At the HSE06@PBE level, the (100) surface of SnSiO4 [P21] (9.3 Å film) shows an ionization energy of 9.49 eV. According to GGA-PBEsol, the (001) face of zirconia (ZrO2) [Pnma, orthorhombic] (film thickness 14.5 Å) has an ionization energy of 6.20 eV. At the GGA-PBE level, the (11-20) surface of Si2GeSn [P3m1] (8.2 Å film, hydrogen-capped) shows an ionization energy of 4.77 eV. At the PBE+D3(BJ) level, a 2D sheet of beta-hafnium nitride iodide (2 layers thick) shows an ionization energy of 4.96 eV. According to GGA-PBEsol, a (110) slab of mercury telluride (HgTe) (thickness ≈ 7 Å) has an ionization energy of 5.00 eV. Measurements on SiO2 (amorphous) find an ionisation energy of 9.4 eV. At the HSE06@PBE level, the (100) face of stishovite (silica) [P42/mnm, tetragonal] (film thickness 8.5 Å) shows an ionization energy of 10.03 eV. According to GGA-PBEsol, the (100) face of strontium hafnium tin oxide Sr2HfSnO6 [I4/m, tetragonal] (film thickness 8.7 Å) has an ionization energy of 5.73 eV. According to GGA-PBE, the (11-20) surface of Mg2SSe [R3m] (6.2 Å film) has an ionization energy of 5.92 eV. As measured, the (10-10) surface of ZnO (P63mc) has an ionisation energy of 7.82 eV ((10-10) face). At the GGA-PBE level, the (10-10) face of B4 zinc oxide (film thickness 8.5 Å) shows an ionization energy of 5.83 eV. At the HSE level, a 2D sheet of Mo2 S3 Se1 shows an ionization energy of 6.11 eV. According to GGA-PBEsol, a (11-20) slab of cadmium sulfide (CdS) (≈8 Å thick, S → Se substitution at the outermost S sites) has an ionization energy of 5.96 eV. At the GGA-PBEsol level, the (010) face of cotunnite-type calcium hydride (film thickness 3.5 Å) shows an ionization energy of 5.07 eV. At the GGA-PBEsol level, the (001) surface of Sc3Ga2N5 [C2/m] (14.8 Å film) shows an ionization energy of 5.27 eV. Measurements on ZrSe2 (P-3m1) find an ionisation energy of 6.12 eV (single crystal, (001) face, photoemission). According to DFT-LDA, a 2D sheet of zirconium diselenide (ZrSe2) [P63/mmc, hexagonal] (2 layers thick) has an ionization energy of 6.25 eV. According to optB88-vdW, a 2D sheet of Ge1 S2 Sb2 Te2 [R3m, rhombohedral] (1-layer-thick film) (remark: doubtful) has an ionization energy of 5.37 eV. At the DFT-LDA level, a 2D sheet of GST124 (GeSb2Te4) [R3m, rhombohedral] (1-layer-thick film) (remark: doubtful) shows an ionization energy of 4.79 eV.